Simulation summary

Task: estimate the DFT (PBE) result for Si3CO8 (C2/m, no. 12) (at 12 GPa).
Answer: lattice constant a 8.419 Å, lattice constant b 5.117 Å, lattice constant c 4.154 Å, density 4.164 g/cm³, mean distance to the nearest neighbour 1.659 Å and shortest distance from Si to its first shell of neighbours 1.695 Å

Q: What does DFT (PBE) give for CsKClI (R3m, no. 160)?
A: The lattice constant a is 5.000 Å, the lattice constant c is 25.02 Å, the density is 3.075 g/cm³, the mean distance to the nearest neighbour is 3.447 Å, the shortest distance from K to its first shell of neighbours is 3.347 Å and the longest distance from K to its first shell of neighbours is 3.561 Å.

Task: estimate the DFT (PBE) result for In2PAs (R3m).
Answer: lattice constant a 4.294 Å, lattice constant c 21.05 Å, density 4.972 g/cm³, mean distance to the nearest neighbour 2.608 Å, shortest distance from In to its first shell of neighbours 2.584 Å and longest distance from In to its first shell of neighbours 2.675 Å

Q: What does rev-vdW-DF2 give for LiInO2 (P4/mmm) (at 15 GPa)?
A: The lattice constant a is 3.674 Å, the lattice constant c is 2.822 Å, the density is 6.704 g/cm³, the mean distance to the nearest neighbour is 1.957 Å, the shortest distance from Li to its first shell of neighbours is 1.837 Å and the longest distance from Li to its first shell of neighbours is 1.837 Å.

Q: What does DFT (PBEsol) give for Hf4C3N (Cmmm, no. 65) (-1.5% axial strain in the [100] direction)?
A: The lattice constant a is 6.380 Å, the lattice constant b is 9.173 Å, the lattice constant c is 3.251 Å, the density is 13.33 g/cm³, the mean distance to the nearest neighbour is 2.276 Å and the shortest distance from Hf to its first shell of neighbours is 2.272 Å.

Q: What does PBE+D3(BJ) give for In2PI (P3m1, no. 156) ((0001) plane strained biaxially by -0.8%)?
A: The lattice constant a is 4.059 Å, the lattice constant c is 23.86 Å, the density is 5.672 g/cm³, the mean distance to the nearest neighbour is 2.854 Å, the shortest distance from I to its first shell of neighbours is 3.063 Å and the longest distance from I to its first shell of neighbours is 3.168 Å.

Task: estimate the DFT (PBE) result for Ti4GeSi7 (C2) (+1.2% uniaxial strain along [001]).
Answer: lattice constant a 4.826 Å, lattice constant b 8.294 Å, lattice constant c 8.709 Å, density 4.390 g/cm³, mean distance to the nearest neighbour 2.563 Å and shortest distance from Ge to its first shell of neighbours 2.608 Å

Task: estimate the DFT (PBEsol) result for alumotantite (AlTaO4) ((010) plane strained biaxially by -1%).
Answer: lattice constant a 4.430 Å, lattice constant b 11.39 Å, lattice constant c 4.719 Å, density 7.584 g/cm³, mean distance to the nearest neighbour 1.881 Å and shortest distance from Ta to its first shell of neighbours 1.915 Å
As measured, AlTaO4 (Pbcn) has a = 4.473, b = 11.308, c = 4.775 Å (diffraction, on the paper's own axes). As measured, unstrained AlTaO4 (alumotantite, Pbcn) has a density of 7.47 g/cm³.

Task: estimate the DFT (PBEsol) result for Pt5PdGe2Si (Amm2) (+1.6% biaxial strain in the (001) plane).
Answer: lattice constant a 3.618 Å, lattice constant b 11.58 Å, lattice constant c 6.439 Å, density 15.46 g/cm³, mean distance to the nearest neighbour 2.475 Å and shortest distance from Pd to its first shell of neighbours 2.485 Å

Task: estimate the DFT (PBE) result for BaCaTa2O6 (P4/mmm) (at 3 GPa).
Answer: lattice constant a 5.744 Å, lattice constant c 4.044 Å, density 7.907 g/cm³, mean distance to the nearest neighbour 2.191 Å and mean distance from the Ta site to its 6 nearest neighbours 2.028 Å

Q: What does DFT (PBEsol) give for PdPb2 (I4/mcm) (at 1.5 GPa)?
A: The lattice constant a is 6.838 Å, the lattice constant c is 5.779 Å, the density is 12.80 g/cm³, the mean distance to the nearest neighbour is 2.924 Å, the shortest distance from Pb to its first shell of neighbours is 2.941 Å and the longest distance from Pb to its first shell of neighbours is 3.643 Å.
Experiment gives PdPb2 (CuAl2 type (C16), I4/mcm) at ambient pressure a = 6.84, c = 5.82 Å.

Task: estimate the DFT (PBE) result for Al4P3As (R3m, no. 160).
Answer: lattice constant a 3.932 Å, lattice constant c 38.53 Å, density 2.663 g/cm³, mean distance to the nearest neighbour 2.393 Å, shortest distance from Al to its first shell of neighbours 2.383 Å and longest distance from Al to its first shell of neighbours 2.474 Å

Q: What does DFT (PBEsol) give for Ti2CGe MAX phase (P63/mmc, no. 194) (-1.5% axial strain in the [0001] direction)?
A: The lattice constant a is 3.067 Å, the lattice constant c is 12.70 Å, the density is 5.790 g/cm³, the mean distance to the nearest neighbour is 2.254 Å, the shortest distance from Ti to its first shell of neighbours is 2.106 Å and the longest distance from Ti to its first shell of neighbours is 2.106 Å.
Experiment gives unstrained Ti2CGe (P63/mmc) a = 3.078, c = 12.934 Å (298 K) and a density of 5.68 g/cm³ (theoretical density from lattice parameters).

Task: estimate the DFT (PBEsol) result for TaNbC (P3m1) (+2% uniaxial strain along [1-100]).
Answer: lattice constant a 3.143 Å, lattice constant c 4.915 Å, density 11.44 g/cm³, mean distance to the nearest neighbour 2.177 Å, shortest distance from C to its first shell of neighbours 2.175 Å and longest distance from C to its first shell of neighbours 2.204 Å

Task: estimate the DFT (PBEsol) result for HfSnO4 (Cmmm, no. 65) ((001) plane strained biaxially by -1.5%).
Answer: lattice constant a 6.672 Å, lattice constant b 6.722 Å, lattice constant c 3.228 Å, density 8.285 g/cm³, mean distance to the nearest neighbour 2.049 Å and shortest distance from O to its first shell of neighbours 2.044 Å

Q: What does DFT (PBE) give for MgCu4Sn (F-43m) (at 16 GPa)?
A: The lattice constant a is 6.818 Å, the density is 8.325 g/cm³, the mean distance to the nearest neighbour is 2.544 Å, the shortest distance from Sn to its first shell of neighbours is 2.827 Å, the longest distance from Sn to its first shell of neighbours is 2.952 Å and the change in volume is -11.28 %.
As measured, MgCu4Sn (F-43m) at ambient pressure has a = 7.042 Å.

Task: estimate the r2SCAN meta-GGA result for HfSnSe4 (P4/mmm, no. 123).
Answer: lattice constant a 4.633 Å, lattice constant c 6.902 Å, density 6.873 g/cm³, mean distance to the nearest neighbour 2.829 Å, shortest distance from Sn to its first shell of neighbours 2.984 Å and longest distance from Sn to its first shell of neighbours 2.984 Å

Q: What does DFT (PBEsol) give for HfZrO4 (P-4m2) (-0.8% biaxial strain in the (110) plane)?
A: The lattice constant a is 3.561 Å, the lattice constant c is 5.113 Å, the density is 8.549 g/cm³, the mean distance to the nearest neighbour is 2.068 Å, the shortest distance from Hf to its first shell of neighbours is 2.062 Å and the longest distance from Hf to its first shell of neighbours is 2.062 Å.

Q: What does r2SCAN meta-GGA give for Cs2SrV4O12 (P4/mmm)?
A: The lattice constant a is 7.928 Å, the lattice constant c is 5.629 Å, the density is 3.516 g/cm³, the mean distance to the nearest neighbour is 1.896 Å, the shortest distance from Sr to its first shell of neighbours is 2.615 Å and the longest distance from Sr to its first shell of neighbours is 2.615 Å.
As measured, it has a = 7.916, c = 5.58 Å (diffraction).

Task: estimate the r2SCAN meta-GGA result for Ni2PdIn3 (Cmmm, no. 65) (at 3 GPa).
Answer: lattice constant a 5.374 Å, lattice constant b 9.137 Å, lattice constant c 4.341 Å, density 8.854 g/cm³, mean distance to the nearest neighbour 2.636 Å and shortest distance from Pd to its first shell of neighbours 2.650 Å

Task: estimate the PBE+D3(BJ) result for ZrPt3Se8 (P2/m, no. 10) (at 4 GPa).
Answer: lattice constant a 6.317 Å, lattice constant b 3.713 Å, lattice constant c 10.22 Å, density 9.066 g/cm³, mean distance to the nearest neighbour 2.537 Å and shortest distance from Pt to its first shell of neighbours 2.486 Å

Task: estimate the DFT (PBEsol) result for PtNiSi2 (Pmn21, no. 31) (+3% axial strain in the [010] direction).
Answer: lattice constant a 3.436 Å, lattice constant b 5.500 Å, lattice constant c 5.738 Å, density 9.491 g/cm³, mean distance to the nearest neighbour 2.347 Å and shortest distance from Ni to its first shell of neighbours 2.340 Å

Q: What does DFT (PBE) give for beta-Si3N4 (P63/m, no. 176) (-0.8% axial strain in the [0001] direction)?
A: The lattice constant a is 7.672 Å, the lattice constant c is 2.902 Å, the density is 3.150 g/cm³, the mean distance to the nearest neighbour is 1.742 Å, the shortest distance from N to its first shell of neighbours is 1.742 Å and the longest distance from N to its first shell of neighbours is 1.747 Å.
When unstrained Si3N4 (β, P63/m) is measured, a = 7.595, c = 2.902 Å (X-ray diffraction) and the density is 3.196 g/cm³ (powder, X-ray density, X-ray diffraction).

Q: What does DFT (PBE) give for InAl4P3As2 (R3m, no. 160) ((0001) plane strained biaxially by +1.6%)?
A: The lattice constant a is 4.084 Å, the lattice constant c is 48.85 Å, the density is 3.287 g/cm³, the mean distance to the nearest neighbour is 2.427 Å, the shortest distance from As to its first shell of neighbours is 2.480 Å and the longest distance from As to its first shell of neighbours is 2.665 Å.